Calculated properties

| formula | space group | case | theory | remark | result | expt. |
|---|---|---|---|---|---|---|
| TlBa₂PCl₂ | P6̄m2 | neutral Tl antisite on the Ba site (Tl_Ba), supercell size: 24 atoms | PBEsol | - | total magnetic moment per cell 1 μB; max. atomic spin moment m_s 0.095 μB | - |
| YZn2Ge2 | Cmcm | (001) surface, 7.9 Å film | HSE06 | - | vacuum work function 4.01 eV | - |
| plutonium monobismuthide | Fm3̄m | - | LDA | not the ground state | DOS within ~0.4 eV of E_F 3.914 states/eV per atom; spin polarization ratio near the Fermi energy 93.13 %; max. atomic spin moment m_s 4.882 μB | ordered moment = 0.5 μB (for Pu) |
| ordered Mg₀.₅Zn₀.₅O | C222 | - | DD-r2SCANH | - | calculated largest energy gap near the Fermi level 5.164 eV; calculated ε(lowest unoccupied) − ε(highest occupied) 5.164 eV | Mg0.5Zn0.5O (alloy): band gap = 4.5 eV (film, metastable solid solution) |